Computed values

When CaTl$_2$SiSe$_4$ (space group I-42m) is calculated with r2SCAN+rVV10, the volume per atom is 27.5 Å3/atom. When K2ThPbSeS3 (space group Pm) is calculated with DFT-r2SCAN, the volume per atom is 29.5 Å3/atom. When ordered Ge$_{0.25}$Si$_{0.75}$ (space group R-3) ((0001) plane strained biaxially by +1%) is calculated with PET-OMAD-S (machine-learned potential), the volume per atom is 18.8 Å3/atom. We ran DFT-r2SCAN on A15 Mo3Sn (space group Pm-3n) and found that its volume per atom is 16.6 Å3/atom. We ran WC on NaCa2AsO (space group P4/mmm) and found that its volume per atom is 19.2 Å3/atom. We ran rev-vdW-DF2 on VMo$_2$ (space group I4/mmm) and found that its volume per atom is 14.7 Å3/atom. When IrCo$_2$Al$_3$ (space group Cmmm) is calculated with DFT-HSE06, the volume per atom is 12.0 Å3/atom. We ran DFT-HSE06 on ordered GaP$_{0.25}$Sb$_{0.75}$ (space group Cm) ((001) plane strained biaxially by -2.4%) and found that its volume per atom is 25.8 Å3/atom. We ran DFT-r2SCAN on YAg (space group P6$_3$/mmc) and found that its volume per atom is 26.8 Å3/atom. In experiments on YAg (Pm-3m), the volume is 23.70 Å³/atom (diffraction). We ran SG4 on LiYSe$_2$ (space group R3m) and found that its volume per atom is 23.2 Å3/atom. We ran rVV10 on FeC$_2$N$_2$S$_2$ (space group C2/m) (remark: not the ground state) and found that its volume per atom is 16.6 Å3/atom. When FeC2N2S2 (C2/m) is measured, the volume is 16.92 Å³/atom (10 K, diffraction). When YInH6 (space group R-3m) is calculated with DFT-PBEsol, the volume per atom is 9.1 Å3/atom.